Calculated properties

Within GGA-PBEsol, nitrogen incorporated on the boron sublattice in AlB2-type PuB2 (1/24 substitution) (remark: not the ground state) is found to have a density of electronic states g(E) within roughly 0.4 eV on either side of the Fermi level of 1.542 states/eV per atom, a DOS spin polarization near E_F of 67.77 %, a total magnetization of the cell of 46.3 Bohr magnetons and a highest spin magnetic moment among all atomic sites of 3.645 Bohr magnetons.
the (001) PbF3 surface (space group Fm-3m) (18.0 Å thick) was studied in HSE06 hybrid DFT, where its ionization energy equals 9.22 eV.
Within PBEsol+DMFT, iridium incorporated on the titanium sublattice in cubic Al3Ti (with 25% iridium) is found to have a max. long-lived d moment (PM state) of 0.215 Bohr magnetons and a highest instantaneous on-site magnetic moment of the d electrons of 1.685 Bohr magnetons.
A neutral vacancy on the arsenic sublattice (6-fold site) in TaK7As4 (space group Pmn21) (pure-element reservoirs, 24-atom supercell) was studied in DFT-LDA (remark: doubtful: it includes the strain energy of another functional's geometry), where its energy of formation equals 3.43 eV.
Within vdW-DF-cx, iron incorporated on the cobalt sublattice (site 1 of 3) in NiPt3Co2 (space group P4/mmm) (with 25% iron) is found to have a density of electronic states g(E) within roughly 0.4 eV on either side of the Fermi level of 1.253 states/eV per atom, a DOS spin polarization near E_F of -37.00 %, a total magnetization of the cell of 11.63 Bohr magnetons and a highest spin magnetic moment among all atomic sites of 2.845 Bohr magnetons.
The (110) surface of Al2GeS (space group I-42d) (9.9 Å film) was studied in HSE06 hybrid DFT (remark: doubtful: it includes the strain energy of another functional's geometry), where its surface energy σ equals 0.71 J/m2.
Within r2SCAN meta-GGA, Ti3VRu2Si4 (space group Amm2) is found to have an average distance d_avg from V to the 15 nearest atoms of 2.888 Å.
the (111) Se surface (space group Pm-3m) (12.9 Å thick) was studied in r2SCAN meta-GGA (remark: doubtful), where its density of electronic states g(E) within roughly 0.2 eV on either side of the Fermi level equals 0.435 states/eV per atom.
ordered W0.5Mo0.5S2 (space group Cm) was studied in HSE12s, where its theoretical band-gap energy equals 1.36 eV. In experiments on W0.5Mo0.5S2 (alloy, P63/mmc), the band gap is 1.4 eV (photoluminescence at ambient conditions).
Within LAK, OsMnVTa (space group I4/mmm) is found to have a density of electronic states g(E) within roughly 0.4 eV on either side of the Fermi level of 0.735 states/eV per atom.
Sodium incorporated on the calcium sublattice (4-fold site) in SnCa3F2 (space group Cmcm) (1/12 substitution) was studied in GGA-PBEsol, where its theoretical largest spacing between adjacent energy levels near the Fermi level equals 1.015 eV and its theoretical highest occupied to lowest unoccupied eigenvalue gap equals 0.000 eV.
Within r2SCAN-L, substitutional titanium in bcc V (with 6.25% titanium) is found to have a density of electronic states g(E) within roughly 0.4 eV on either side of the Fermi level of 1.716 states/eV per atom.
Within N12-SX, the (100) surface of Ba2PdPH (space group P21/m) (13.0 Å film) is found to have an ionization energy of 1.58 eV.
Within rMS-RPBEl, a neutral vacancy on the scandium sublattice (site 1 of 3) in HfSc6MgN8 (space group C2/m) (pure-element reservoirs, 48-atom supercell) (remark: doubtful: it includes the strain energy of another functional's geometry) is found to have an energy of formation of 9.08 eV.
Strontium incorporated on the lanthanum sublattice in m-NbLaO4 (1/4 substitution) was studied in BEEF-vdW, where its theoretical largest spacing between adjacent energy levels near the Fermi level equals 4.212 eV and its theoretical highest occupied to lowest unoccupied eigenvalue gap equals 0.000 eV. In experiments on NbLaO4 (C2/c), the optical gap is 4.35 eV (from a fit that allows for excitons, at an unstated temperature, by diffuse reflectance, on a powder).
Au substituting for Pt (next to 10 Pt and 2 Sc) in ScPt7 (space group Fm-3m) (1 in 28) was studied in rev-vdW-DF2, where its density of electronic states g(E) within roughly 0.4 eV on either side of the Fermi level equals 0.943 states/eV per atom.
Cr substituting for Mo (site 1 of 2) in TaW4Mo3 (space group Pmmm) (1 in 12) was studied in GGA-PBEsol, where its ΔE_sub equals 0.42 eV.
Within r2SCAN meta-GGA, a 2D slab of NiMnS4 (space group C2/m) (layer number N = 1) (remark: doubtful: the gap is so narrow that the bands may be crossed or inverted) is found to have a theoretical band-gap energy of 0.06 eV.
Within HSE06 hybrid DFT, AuCsH3 (space group I4/mmm) is found to have a theoretical largest spacing between adjacent energy levels near the Fermi level of 3.743 eV and a theoretical highest occupied to lowest unoccupied eigenvalue gap of 3.743 eV.
Within r2SCAN+SOC, the (11-20) SnAuBa surface (space group P63/mmc) (4.7 Å thick) is found to have a surface energy σ of 0.65 J/m2.
Rb3TcO4 (space group I-42m) was studied in vdW-DF2 (remark: doubtful), where its harmonic average of the effective mass of holes over crystal directions equals 6.364 mₑ.
Cu4Pd3 (space group Fmmm) was studied in MS-B86bl, where its density of electronic states g(E) within roughly 0.4 eV on either side of the Fermi level equals 0.595 states/eV per atom.
Within r2SCAN meta-GGA, hydrogen incorporated on the nitrogen sublattice in NbCrCN (space group P4/mmm) (1/8 substitution) is found to have a density of electronic states g(E) within roughly 0.4 eV on either side of the Fermi level of 0.332 states/eV per atom, a total magnetization of the cell of 0.001 Bohr magnetons and a highest spin magnetic moment among all atomic sites of 2.691 Bohr magnetons.
Cd15Mg6SbTe20 (space group Cm) was studied in DFT-LDA (remark: doubtful), where its highest spin magnetic moment among all atomic sites equals 0.013 Bohr magnetons.